{"compound": "tetragonal SrCaV₂O₆", "space_group": "P4/mmm, no. 123", "method": "DFT (PBEsol)", "remark": "doubtful", "highest spin moment of any atom [μB]": 0.323}
{"compound": "orthorhombic VSe", "space_group": "Cmcm, no. 63", "method": "WC", "highest spin moment of any atom [μB]": 2.252}
{"compound": "orthorhombic MnFeGaO₄", "space_group": "Imma, no. 74", "method": "PBE+U", "highest spin moment of any atom [μB]": 4.540}
{"compound": "Cu2SnGeO6", "space_group": "R3", "method": "HSE06 hybrid DFT", "highest spin moment of any atom [μB]": 0.750}
{"compound": "monoclinic TaRuO₄", "space_group": "P2₁/c, no. 14", "method": "revPBE", "highest spin moment of any atom [μB]": 0.789}
{"compound": "monoclinic Na₄FeO₃", "space_group": "Cc, no. 9", "system": "+2% strain along [001], no Poisson relaxation", "method": "revTPSS", "highest spin moment of any atom [μB]": 3.365}
{"compound": "tetragonal Cs₂MgNiF₆", "space_group": "P4/mmm, no. 123", "method": "PBE+U", "highest spin moment of any atom [μB]": 1.840}
{"compound": "FeNbO4", "space_group": "Cmmm", "method": "DFT (PBE)", "remark": "not the ground state", "highest spin moment of any atom [μB]": 3.924}
{"compound": "orthorhombic TlTiV₂F₁₀", "space_group": "Fdd2, no. 43", "method": "PBE+U", "highest spin moment of any atom [μB]": 2.100}
{"compound": "monoclinic MgPb₃V₂O₉", "space_group": "Cm, no. 8", "method": "PBE+U", "highest spin moment of any atom [μB]": 0.000}
{"compound": "orthorhombic Fe₂GaO₄", "space_group": "Imma, no. 74", "system": "+1% (100) biaxial strain", "method": "DFT (PBEsol)", "highest spin moment of any atom [μB]": 3.589, "total energy per atom referenced to zero strain [meV atom⁻¹]": 1.806, "mean biaxial stress (tension positive) [GPa]": 3.097}
{"compound": "rhombohedral InSbNi₂O₆", "space_group": "R3, no. 146", "system": "-2% (0001) biaxial strain", "method": "r2SCAN meta-GGA", "highest spin moment of any atom [μB]": 1.590, "measured": "unstrained InSbNi2O6 (trigonal corundum-related Ni3TeO6 type, R3): ordered moment 1.89 μB (for Ni, 1.7 K, neutron powder diffraction)"}
{"compound": "cubic Mo₂Co₂₁C₆", "space_group": "Fm3̄m, no. 225", "method": "DFT (PBE)", "highest spin moment of any atom [μB]": 1.640}
{"compound": "ReCrO4", "space_group": "C2/m", "method": "PBE+U", "highest spin moment of any atom [μB]": 2.890, "measured": "ordered moment 1.91 μB (for Cr, 2 K, neutron powder diffraction)"}
{"compound": "monoclinic HfVO₄", "space_group": "P2₁, no. 4", "system": "spin-polarized, FM", "method": "HSE06 hybrid DFT", "highest spin moment of any atom [μB]": 1.041}
{"compound": "siderite (FeCO3)", "space_group": "R-3c", "method": "DFT (PBE)", "remark": "not the ground state", "highest spin moment of any atom [μB]": 3.394, "measured": "ordered moment 5 μB (calcite type, for Fe, neutron diffraction)"}